According to HSE06@PBE, Mo4Te7S [Cm] (biaxially strained by +3% in the (001) plane, cell otherwise fixed) has a theoretical direct band gap of 1.185 eV.

At the DFT-LDA level, CaAl2HfO6 [Imm2] (-1.2% uniaxial strain along [100]) shows a theoretical direct band gap of 4.111 eV.

According to PBE0@PBE, SnPtS4 [P2/m] (+1% biaxial strain in the (100) plane, other dimensions held) has a theoretical direct band gap of 2.292 eV.

According to GW (G₀W₀@PBE), Cu2ScGaO4 [P-3m1] (at 3 GPa) has a theoretical direct band gap of 2.957 eV.

At the LDA+U level, MgGeTi2O6 [R3] shows a theoretical direct band gap of 2.261 eV.

According to HSE06 hybrid DFT, Pb2TeS [P4/mmm] has a theoretical direct band gap of 0.603 eV.

At the DFT (PBE) level, a freestanding sheet of arsenous iodide shows a theoretical direct band gap of 2.303 eV.

At the PBE0 level, InAlN2 [P3m1] shows a theoretical direct band gap of 2.806 eV. Measurements on Al0.5In0.5N (alloy, wurtzite, P63mc) find an optical gap of 2.56 eV (film, sputtered on sapphire, degenerate n-type 10^20-10^21 cm-3, Burstein-Moss shifted).

At the PBE0@PBE level, M'-YTaO4 [P2/c] (at 5 GPa) shows a theoretical direct band gap of 7.069 eV. As measured, YTaO4 (C2/c) at ambient pressure has a band gap of 5.0 eV (transmittance).

According to DFT (PBE), ZnSe [R3m] (+1.5% biaxial strain in the (0001) plane) has a theoretical direct band gap of 1.221 eV. When unstrained ZnSe (F-43m) is measured, the band gap is 2.7 eV (bulk).

According to PBE0, In2Al2AsPSb2 [Pmm2] ([100] axis strained uniaxially by -1.5%) has a theoretical direct band gap of 1.318 eV.

At the HSE06 hybrid DFT level, LaYGa2O6 [I-42m] shows a theoretical direct band gap of 5.126 eV.

According to HSE06@PBE, h-boron nitride [P63/mmc] (under uniaxial strain of +2% in the [11-20] direction, other dimensions fixed) has a theoretical direct band gap of 4.766 eV. In the lab, BN (hexagonal layered, P63/mmc) shows a smallest direct gap of 6.36 eV (film, 300 K, photocurrent excitation spectroscopy).

According to HSE06@PBE, CaPbF4 [P4/nmm] has a theoretical direct band gap of 5.404 eV.

According to HSE06@PBE, Cd3ZnTe4 [Cm] has a theoretical direct band gap of 1.388 eV.

At the HSE06 hybrid DFT level, SnSiC2 [P63mc] shows a theoretical direct band gap of 3.092 eV.

According to SCAN, Hf2ZrO6 [Immm] has a theoretical direct band gap of 4.020 eV.

At the PBE0+D3(BJ) level, zirconium(IV) silicate [P21/c] shows a theoretical direct band gap of 5.163 eV.

At the GW (G₀W₀@PBE) level, ZB gallium monoarsenide shows a theoretical direct band gap of 0.992 eV. In experiments on GaAs (F-43m), the band gap is 1.42 eV (cubic, direct).

According to HSE06@PBE, GaAlSeS [P3m1] (+2.4% biaxial strain in the (0001) plane) has a theoretical direct band gap of 1.921 eV.

According to HSE06@PBE, InGa5S6 [Cm] (in the InGa5Se6 lattice) has a theoretical direct band gap of 1.606 eV.

According to HSE06@PBE, a sheet of AlNbAs2Br2 has a theoretical direct band gap of 1.381 eV.

At the DFT-LDA level, gallium mononitride [P-6m2] (remark: doubtful: it relaxed to a cell whose proportions differ from the given one's by over 8%) shows a theoretical direct band gap of 1.079 eV. In the lab, GaN (hexagonal, P63mc) shows a band gap of 3.44 eV (298 K).

At the HSEsol level, a freestanding sheet of gallium monoselenide (uniaxial strain of +1.6% parallel to the shortest primitive vector) shows a theoretical direct band gap of 2.940 eV.

According to r2SCAN meta-GGA, KBiTi2O6 [Fm-3m] has a theoretical direct band gap of 2.173 eV. Experimentally, K0.5Bi0.5TiO3 (alloy, P4mm) has an optical gap of 3.01 eV (ceramic, direct, UV-visible).

At the HSE06@PBE level, SrGeMoO6 [P312] (-2.25% biaxial strain in the (11-20) plane, other dimensions held) shows a theoretical direct band gap of 3.825 eV.

According to PBE0, Mg4ZnCdO6 [Pm] (biaxially strained by +1% in the (001) plane, cell otherwise fixed) has a theoretical direct band gap of 4.775 eV.

According to HSE06 hybrid DFT, a freestanding sheet of WSTe has a theoretical direct band gap of 2.193 eV.

According to HSE06@PBE, CaAgPO4 [Cmcm] has a theoretical direct band gap of 4.803 eV.

According to SCAN, Sc3InN4 [P21/m] ([100] axis strained uniaxially by -0.75%) has a theoretical direct band gap of 1.268 eV.

According to HSE06@PBE, MgSbF5 [P21/c] has a theoretical direct band gap of 5.548 eV.

At the r²SCANh level, alpha-cristobalite silicon(IV) oxide [P41212] (+1.5% [110]/[001] shear strain) shows a theoretical direct band gap of 7.141 eV. Experimentally, unstrained SiO2 (P42/mnm) has an optical gap of 8.75 eV (single crystal, 290 K, optical absorption threshold).